Calculations on Mg3Al2N4 (C2/c) with r2SCAN+rVV10 yield an enthalpy of formation of -1.19 eV/atom.

With r2SCAN+rVV10, we obtain for WAs2Te2 (P3m1) an enthalpy of formation of -0.03 eV/atom.

Calculations on 2H-MoSe2 with optB86b-vdW yield an enthalpy of formation of -0.68 eV/atom. Experiment gives MoSe2 (P63/mmc) a formation enthalpy of -234.2 kJ/mol (powder, 298.15 K, fluorine-combustion calorimetry).

Calculations on LuRuSi3 (I4mm) with r2SCAN yield an enthalpy of formation of -0.61 eV/atom.

With r2SCAN+U, we obtain for MgBeO2 (P3m1) an enthalpy of formation of -2.83 eV/atom.

Calculations on Al2O3 (Pnnm) with r2SCAN yield an enthalpy of formation of -3.23 eV/atom. In the lab, Al2O3 (α, R-3c) shows a formation enthalpy of -1675.7 kJ/mol.

Calculations on Y3C12Se2 (P-3m1) with rev-vdW-DF2 yield an enthalpy of formation of -0.46 eV/atom.

Calculations on RbPbAu3Si2Te6 (P312) with r2SCAN+rVV10 yield an enthalpy of formation of -0.28 eV/atom.